Simulation summary

BaCu2Ge2 [Pnma] was studied in r²SCAN, where its volume equals 20.7 Å³/atom.
Li2AuF6 [C2/m] was studied in r²SCAN, where its net magnetic moment μ equals 0.00 Bohr magnetons per atom.
Within HSE, Cs2CaScI6 [P-6m2] is found to have a calculated direct band gap of 1.47 eV and a bandgap calculated with spin–orbit coupling (SOC) of 1.25 eV.
UTc2Sn [P63/mmc] was studied in GGA-PBE, where its net magnetic moment μ equals 0.00 Bohr magnetons per atom.
Within r²SCAN, HfZrTi4 [P6mm] (remark: the magnetic order is undecided) is found to have a maximum magnetic moment on an individual atom of 0.70 Bohr magnetons, a saturation magnetization of 0.04 T and an abs(P(EF)) of 7 %.
Within r²SCAN+U+rVV10, MnCrCl4 [Fdd2] (remark: the magnetic order is undecided) is found to have a net magnetic moment μ of 0.17 Bohr magnetons per atom.
Rb3CuO3 [P63/m] was studied in r²SCAN, where its crystallographic density Dx equals 3.85 g/cm³, its decomposition energy (negative if stable) equals 22 meV atom⁻¹ and its energy of cohesion equals 3.22 eV/atom.
CeScPaO6 [Imm2] (nonmagnetic calculation) was studied in r²SCAN, where its formation enthalpy equals -3.81 eV/atom.
Rb2MgCdBr6 [P4/m] was studied in r²SCAN, where its crystallographic density Dx equals 4.16 g/cm³, its decomposition energy (negative if stable) equals 29 meV atom⁻¹ and its energy of cohesion equals 2.85 eV/atom.
SrZnO2 [Pnma] was studied in GGA-PBE, where its calculated energy band gap equals 2.12 eV. Experiment gives SrZnO2 (Pnma) a band gap of 3.95 eV (nanostructure, optical absorption edge).
Within r²SCAN, KCeGa8 [P4/mmm] is found to have a net magnetic moment μ of 0.10 Bohr magnetons per atom.
Cu2PtCl6 [C2/m] was studied in r²SCAN+rVV10 (remark: the magnetic order is undecided), where its net magnetic moment μ equals 0.00 Bohr magnetons per atom.
Ru2Cu [P-3m1] was studied in GGA-PBE, where its formation enthalpy equals 0.07 eV/atom.
Na3TlBr4 [Pm-3m] was studied in r²SCAN+rVV10, where its net magnetic moment μ equals 0.00 Bohr magnetons per atom.
Cu2FeGaS4 [P2221] was studied in r²SCAN, where its crystallographic density Dx equals 4.31 g/cm³, its decomposition energy (negative if stable) equals 7 meV atom⁻¹ and its energy of cohesion equals 4.01 eV/atom.
InSn2Br5 [I4/mcm] was studied in HSEsol, where its calculated energy band gap equals 2.75 eV.